Calculated properties

compound & space group & system & experiment & theory & remark & calculated band gap [eV] \\
\hline
NaSr2LaSe4 & P2/m & -1.5% biaxial strain in the (001) plane, other dimensions held & - & M06-SX & - & 2.41 \\
AuMg3Zn2 & Amm2, orthorhombic & - & - & LAK & - & 0.00 \\
ordered Cd0.5Zn0.5Se & R3m, rhombohedral & +2% isotropic strain within the (0001) plane & unstrained Cd0.5Zn0.5Se (alloy, F-43m): band gap 2.1 eV (experimental value quoted from Adachi's 2009 compilation) & DD-RSH-CAM & - & 1.95 \\
quaternary Heusler CoMnNiSn & - & +0.5% isotropic strain within the (001) plane & - & r²SCAN & - & 0.00 \\
CN2Nb2V & I4/mmm, tetragonal & - & - & r²SCAN & - & 0.00 \\
Al2CuNiPt2Ti2 & P-4m2, tetragonal & -3% strain along the [001] axis, no transverse cell relaxation & - & SG4 & - & 0.00 \\
TiP-type ZrAs & P63/mmc & +1.8% shear strain between [11-20] and [0001] & unstrained ZrAs (P63/mmc): band gap 0 eV (metallic, no gap) & HSE12 & - & 0.00 \\
ordered Cd0.2Zn0.8Se & R3m, rhombohedral & -0.75% isotropic strain within the (0001) plane & Cd0.2Zn0.8Se (alloy, zincblende, F-43m): band gap 2.37 eV (film, 300 K, spectroscopic ellipsometry) & HSE & - & 1.88 \\
Br2INa & C2/m, monoclinic & - & - & BLYP & - & 1.13 \\
CdGaSbTe & R3m, rhombohedral & lattice parameters set to HgGaSbTe values & - & GW (G₀W₀@HSE06) & - & 0.90 \\
LaPdSi & I41md, tetragonal & +1.5% uniaxial deformation along [110] & - & HSE & - & 0.00 \\
Mg2Zn2SeTe3 & Cm & on the lattice of Mg2Zn2STe3 & - & r2SCAN+D3(BJ)-ATM & - & 1.93 \\
AgF6PbRb & P312, trigonal & lattice parameters set to CsAgPbF6 values & - & HSE & - & 3.48 \\
Ag2CdSSnTe3 & Cm, monoclinic & -2% uniaxial deformation along [010] & - & r²SCAN & - & 0.22 \\
Ca4Mg4SSeTe6 & Pm, monoclinic & - & - & DD-RSH-CAM & - & 3.27 \\
CoFeRhSi & F-43m, cubic & +2% strain along the [001] axis, no transverse cell relaxation & - & LDA & - & 0.00 \\
BiLaRb2Se4 & P2/m, monoclinic & - & - & evGW0@r2SCAN & - & 2.80 \\
TaNi & P4/nmm & +1.5% biaxial strain in the (001) plane & - & HISS & - & 0.00 \\
Ag2NbZr3 & P4/mmm, tetragonal & lattice parameters set to Zr3NbPd2 values & - & GGA-PBEsol & - & 0.00 \\
ordered Sc0.5In0.5N & R3m, rhombohedral & - & - & r²SCAN & - & 1.60 \\
Cr2FeAl & Pmmm & +2.4% biaxial strain in the (001) plane & - & BLYP & doubtful & 0.00 \\
scheelite-type LuVO4 & I41/a & +1.2% biaxial strain in the (110) plane & LuVO4 (I41/amd): optical gap 3.76 eV (at an unstated temperature, by optical absorption, on a single crystal) & TPSSh & - & 3.51 \\
AgAlCu2 & I4/mmm, tetragonal & - & - & HSE & - & 0.00 \\
TiGeO4 & C2/m & - & - & TM & - & 3.03 \\
AlCu3 & R-3m, rhombohedral & - & - & HSE12s & - & 0.00 \\
Br2Se2Zr & C2/m, monoclinic & -2.4% isotropic strain within the (001) plane & - & LDA & - & 1.12 \\
HgMg3S2Se2 & R3m, rhombohedral & - & - & HSE & - & 2.13 \\
B4YZr & P6/mmm, hexagonal & (1,1) superlattice & - & GGA-PBEsol & - & 0.00 \\
S2TlY & R-3m, rhombohedral & lattice parameters set to YTlSe2 values & - & HSE & - & 2.12 \\
ordered Ta0.125Nb0.875 & P4/mmm, tetragonal & - & - & vdW-DF-cx & - & 0.00 \\
As2Ba2OSr2 & I4/mmm, tetragonal & - & - & HSE & - & 1.19 \\
Hg4Mg2SSe4Te & C2/m, monoclinic & - & - & HISS & - & 0.00 \\